[r2SCAN+rVV10] Li3SnSb3Te7 in R3: net spin moment = 0.00 μB per atom
[r²SCAN] orthorhombic calcium metatantalate: electron density-of-states effective mass = 2.02 m₀, smallest principal value of the conduction-band effective mass tensor = 0.87 m₀, electron effective mass in the heaviest direction = 7.25 m₀, CB to CB+1 separation ΔE at the CBM k-point = 0.15 eV, hole DOS mass = 9.39 m₀, minimum eigenvalue of the hole effective-mass tensor = 3.51 m₀
[r²SCAN] CuH in Fm-3m: net spin moment = 0.00 μB per atom
[r2SCAN+rVV10] CuSi2AsP2 in Cc: largest principal effective mass of holes = 1.63 m₀, splitting between the top two valence bands at the VBM = 0.35 eV, minimum CB to CB+1 separation ΔE_min around the CBM = 0.27 eV, minimum splitting between the top two valence bands near the VBM = 0.27 eV, larger of the average electron and hole effective masses = 0.38 m₀, contrast between the preferred directions of electrons and holes = 9.0
[r2SCAN+rVV10] RbCdScSe3 in Cmcm, orthorhombic: calculated VBM–CBM gap = 1.97 eV
[r2SCAN+U] O2-LiCoO2 in P63mc: atomic volume = 8.0 Å³ per atom; vs measured: LiCoO2 (R-3m): volume 8.04 Å³/atom (298 K, diffraction)
[r²SCAN] MgAg in I41/amd: heat of formation = -0.17 eV atom⁻¹; vs measured: MgAg (Pm-3m): formation enthalpy -36.9 kJ/mol (273 K, tin solution calorimetry)
[r²SCAN] SrPtAs in I41md, tetragonal: heat of formation = -1.16 eV atom⁻¹